Calculated properties

At the PBEsol+DMFT level, the (100) surface of Fe2CaSiP (I4mm) (3.9 Å thick film) shows a maximum dynamically screened moment of a d shell in the paramagnetic state of 1.517 μB, a largest instantaneous d-shell moment m_inst of 2.105 μB and an effective mass enhancement of 3.137.
At the HSE06 hybrid DFT level, ordered Ba0.5Ca0.5O (Pnma) shows a cell volume per atom of 17.6 Å³ per atom.
According to r²SCAN+SOC, the (11-20) surface of SnTa4C2P (P-6m2) (6.5 Å thick film) has a N(E) within ~0.2 eV of EF of 0.436 states/eV per atom.
At the HSE03 level, Sc3AsTe (P21/m) shows a N(E) within ~0.4 eV of EF of 0.612 states/eV per atom.
At the r2SCAN meta-GGA level, Zn substituting for vanadium in zircon-type lutetium vanadate (I41/amd) (1/6 substitution) shows a cell parameter a of 7.018 Å, a length of lattice vector c of 6.287 Å, an average of the 4 shortest interatomic distances from the doping site of 1.848 Å and a relative change in volume per atom of 1.213 %.
At the mTASK level, a neutral O vacancy defect in beryllia (Pm-3n) (simulation box of 48 atoms) shows a calculated largest energy gap near the Fermi level of 5.548 eV and a calculated energy gap between occupied and unoccupied states of 5.548 eV. Measurements on undoped BeO (adamantine) find a band gap of 10.5 eV (300 K).
According to r²SCAN+rVV10, Sr substituting for K in MnNaK2Cl6 (I4/m) (1/6 substitution) has a net magnetic moment of the simulation cell (spin only) of 13 μB and a largest single-site spin moment (m_max) of 4.282 μB.
At the DFT (PBEsol) level, Al2La2Se (R-3m) shows a bulk modulus K of 69 GPa.
According to DFT (PBEsol), the (11-20) surface of HfTaNb2C4 (R3m) (7.9 Å film) has a specific surface energy of 3.57 J m-2.
At the DFT (PBEsol) level, In substituting for Si (site 2 of 4) in Mo3Ti4HfSi8 (Pmm2) (1/16 substitution) shows a N(E) within ~0.4 eV of EF of 0.598 states/eV per atom.
At the r²SCAN+D3(BJ)-ATM level, Ga substituting for Zn in β-zinc(II) oxalate (1/6 substitution) shows a ΔE_sub of 1.18 eV.
According to r2SCAN meta-GGA, molybdic oxide (P1) has a cell parameter a of 5.334 Å, a lattice parameter b of 5.343 Å and a length of lattice vector c of 7.829 Å.
According to r2SCAN meta-GGA, the (001) surface of NbPt2Pd6 (C2/m) (17.7 Å film) has a specific surface energy of 1.61 J m-2.
At the HSE06 hybrid DFT level, the (100) surface of Ir8Mo (I4/mmm) (4.1 Å thick film) shows a workfunction of 4.55 eV.
At the r2SCAN meta-GGA level, Zn substituting for Al (site 2 of 2) in GaAl3N4 (P-4m2) (1 in 24) shows a cell parameter a of 3.122 Å, a length of lattice vector c of 8.787 Å, an average of the 4 shortest interatomic distances from the doping site of 2.008 Å and a relative change in volume per atom of 0.450 %.
According to BEEF-vdW, the (110) surface of GaZnFe4 (C2/m) (7.0 Å thick film) (remark: doubtful: it includes the strain energy of another functional's geometry) has a specific surface energy of 1.34 J m-2.
According to r²SCAN+rVV10, Bi substituting for Pt (site 1 of 2) in Pt3VS8 (P-3m1) (1/9 substitution) has a N(E) within ~0.4 eV of EF of 0.300 states/eV per atom, a near-EF spin polarization of 62.04 % and a largest single-site spin moment (m_max) of 1.394 μB.
According to DFT (PBEsol), the (11-20) surface of NiCo3Ir (R3m) (5.1 Å thick film) has a workfunction of 4.77 eV.
According to r2SCAN meta-GGA, a neutral Cd interstitial in Bi2CdRa2 (Ibam) (simulation box of 30 atoms) has a largest displacement magnitude among host-lattice atoms of 0.231 Å.
At the DFT-LDA level, Sb substituting for Hg (site 5 of 7) in Hg7Se2Te5 (P1) (1/14 substitution) (remark: doubtful: it includes the strain energy of another functional's geometry) shows a ΔE_sub of 1.40 eV.
According to DFT (PBEsol), the (110) surface of CoMnVSi (F-43m) (4.0 Å thick film) (remark: doubtful) has a specific surface energy of 2.55 J m-2.
At the DFT (PBEsol) level, W2VCN2 (P-6m2) shows a N(E) within ~0.4 eV of EF of 0.346 states/eV per atom.
At the HSE06 hybrid DFT level, the (110) surface of ordered IrIn0.5Ga0.5 (P4/mmm) (10.5 Å thick film) shows a N(E) within ~0.2 eV of EF of 0.398 states/eV per atom.
According to r2SCAN meta-GGA, K3Cs3Te2SSe3 (R3) has an average electron effective mass of 0.42 m0.
At the r2SCAN meta-GGA level, NiTiHfSi2 (I-4m2) shows a cell parameter a of 3.803 Å and a length of lattice vector c of 10.53 Å.
At the DFT (PBEsol) level, BaV2O6 (P21/c) shows a formation enthalpy of -2.66 eV atom⁻¹. Experiment gives BaV2O6 (C222) a formation enthalpy of -2280 kJ/mol (298 K, thermochemical tables).
According to PET-MAD-S 1.6+D3(BJ) (machine-learned potential), the (11-20) surface of HgZn2S2Se (P3m1) (4.0 Å film) has a specific surface energy of 0.42 J m-2.
At the r²SCAN+SOC level, the (10-10) surface of Rh2Ir7 (P-31m) (8.1 Å thick film) shows a specific surface energy of 2.93 J m-2.
According to DFT (PBEsol), Ge substituting for B in LiTCB (P-43m) (1/4 substitution) has a ΔE_sub of 4.90 eV.
According to r2SCAN meta-GGA, Pd3Ag5Pt2Nb2 (Cm) has a N(E) within ~0.4 eV of EF of 0.582 states/eV per atom, a polycrystalline shear modulus in the Voigt-Reuss-Hill approximation of 46.41 GPa, an isotropic Young's modulus in the Voigt–Reuss–Hill (VRH) scheme of 126.8 GPa, a formation energy referenced to the Cmmm phases of NbPtPd4 and NbPtAg4 of -31.35 meV per atom, a Poisson's ratio (Voigt–Reuss–Hill average) of 0.366 and a longitudinal sound velocity vl (polycrystalline) of 4.240 km s⁻¹.
At the r²SCAN-L level, Sn substituting for Ga (next to 8 Ga and 4 La) in LaScGa6 (P4/mmm) (1 in 24) (remark: doubtful: it includes the strain energy of another functional's geometry) shows a ΔE_sub of 0.12 eV.
According to MS1, BiSn2Ga2 (P4/mbm) has a calculated VBM–CBM gap of 0.00 eV.